First-principles data

Calculations on Tl2NbBr2I4 (space group I4/mmm) with SevenNet-0 (machine-learned potential) (remark: doubtful: it relaxed to a cell whose proportions differ from the given one's by over 8%) yield an atomic volume of 40 Å^3/atom.

With r²SCAN+rVV10, we obtain for Nb3 S5 Se3 Sn1 (space group P3m1) (at 1.5 GPa) an atomic volume of 21 Å^3/atom.

With DFT-r2SCAN, we obtain for Si4 Ta2 Ti3 (space group P2₁/c) an atomic volume of 15 Å^3/atom.

Calculations on C₆H₄S₄ (space group P2₁/c) with r²SCAN+D3(BJ)-ATM yield an atomic volume of 14 Å^3/atom. When it is measured, the volume is 13.96 Å³/atom (150 K, diffraction).

Calculations on Ag1 Hg1 I1 S1 (space group Pmma) (+2.4% biaxial strain in the (001) plane) with DFT-r2SCAN yield an atomic volume of 30 Å^3/atom. As measured, unstrained Ag1 Hg1 I1 S1 (Pmma) has a volume of 29.06 Å³/atom (diffraction).

Calculations on MnMoAs2 (space group Pmn21) (spins parallel) with DFT-r2SCAN yield an atomic volume of 16 Å^3/atom.

Calculations on As1 Bi1 K6 (space group P6̄m2) (-0.5% biaxial strain in the (10-10) plane) with SevenNet-l3i5 (machine-learned potential) yield an atomic volume of 43 Å^3/atom.

Calculations on Ir1 Mn2 (space group C2/m) (at 3 GPa) with DFT-r2SCAN yield an atomic volume of 12 Å^3/atom.

With MACE-MPA-0 (machine-learned potential), we obtain for Al1 Cu1 Hg1 Te3 (space group Cm) an atomic volume of 31 Å^3/atom.

Calculations on Rh1 Se2 Tl1 (space group R3̄m) with DFT-PBEsol yield an atomic volume of 22 Å^3/atom.

With DFT-HSE06, we obtain for Ru8 Si1 (space group I4/mmm) an atomic volume of 13 Å^3/atom.

Calculations on Y3TiO6 (space group R3) with CHGNet 0.3.0 (machine-learned potential) yield an atomic volume of 14 Å^3/atom.

Calculations on Cd5 Fe4 Ir1 (space group P4/mmm) with DFT-PBEsol yield an atomic volume of 16 Å^3/atom.

With DFT-HSE06, we obtain for Lu3 O1 (space group P6₃/mcm) an atomic volume of 22 Å^3/atom.

Calculations on Ga2 Se1 Te1 (space group P6₃mc) with PET-OMat-S+D3(BJ) (machine-learned potential) yield an atomic volume of 27 Å^3/atom.

With DFT-PBEsol, we obtain for Nb2Sn3Ge (space group Fdd2) (-1.2% uniaxial strain along [001]) an atomic volume of 21 Å^3/atom.

With DFT-r2SCAN, we obtain for Ir1 Si1 Zr1 (space group P6̄2m) an atomic volume of 16 Å^3/atom.

With DFT-HSE06, we obtain for Ag2 O6 Sn1 W1 (space group R3) an atomic volume of 14 Å^3/atom.

With PBEsol+D3, we obtain for Cu1 F3 (space group C2/m) an atomic volume of 12 Å^3/atom.

With DFT-HSE06, we obtain for CuAlTe2 (space group I-42d) (-1.5% biaxial strain in the (001) plane) an atomic volume of 27 Å^3/atom.

Calculations on Ag2ZrSSe2 (space group Cmc21) with DFT-r2SCAN yield an atomic volume of 26 Å^3/atom.

Calculations on Al4 Co1 Ni1 Pt2 (space group P4mm) with HSE12 yield an atomic volume of 13 Å^3/atom.

With BEEF-vdW, we obtain for Ni1 Pt5 Zn4 (space group P4/mmm) an atomic volume of 15 Å^3/atom.

Calculations on Ge2 Pd1 Pt1 Si2 (space group R3̄m) with MACE-MPA-0 (machine-learned potential) yield an atomic volume of 18 Å^3/atom.